Computed values

Task: estimate the DFT-r2SCAN result for Na2RbCs3P2 (No. 156).
Answer: cell volume per atom 38 Å^3/atom

Q: What does DFT (LDA) give for CdPbSSe (No. 186)?
A: The cell volume per atom is 30 Å^3/atom.

Experiment gives unstrained Ru (P63/mmc) a volume of 13.55 Å³/atom (diffraction).
Q: What does DFT-r2SCAN give for Ru ([11-20] axis strained uniaxially by +1.5%)?
A: The cell volume per atom is 14 Å^3/atom.

Task: estimate the DFT-r2SCAN result for Zn4Au3AgZr4 (No. 44).
Answer: cell volume per atom 18 Å^3/atom

As measured, unstrained SrSiO3 (C2/c) has a volume of 14.92 Å³/atom (293 K, diffraction).
Task: estimate the MACE-MPA-0 (machine-learned potential) result for alpha-SrSiO3 (No. 15) (biaxially strained by +2.4% in the (001) plane).
Answer: cell volume per atom 16 Å^3/atom

Task: estimate the DFT (LDA) result for monoclinic TaBiBa2O6 (biaxially strained by +3% in the (100) plane).
Answer: cell volume per atom 16 Å^3/atom

Q: What does DFT-HSE06 give for AuPt5 (No. 123) (external pressure of 15 GPa)?
A: The cell volume per atom is 15 Å^3/atom.

Experimentally, unstrained Nb3Si (Pm-3m) has a volume of 18.79 Å³/atom (diffraction).
Q: What does DFT-r2SCAN give for A15 Nb3Si (Pm-3n) (-0.5% uniaxial strain along [110])?
A: The cell volume per atom is 17 Å^3/atom.

Task: estimate the DFT-HSE06 result for SrCaHgGe (I-4m2).
Answer: cell volume per atom 28 Å^3/atom

Q: What does DFT-r2SCAN give for Sn2GePb5 (P3m1)?
A: The cell volume per atom is 38 Å^3/atom.

Q: What does r²SCAN+D3(BJ) give for NaAg3Li2Sb2 (P3m1)?
A: The cell volume per atom is 20 Å^3/atom.

Task: estimate the DFT-r2SCAN result for KAlSeTe (I212121).
Answer: cell volume per atom 33 Å^3/atom